DFT results

When awaruite (Ni3Fe) (-2% uniaxial strain along [110]) is calculated with LDA, the net magnetic moment μ is 1.14 Bohr magnetons per atom. Experimentally, unstrained Ni3Fe (Pm-3m) has a saturation moment per atom of 1.183 μB (magnetic induction).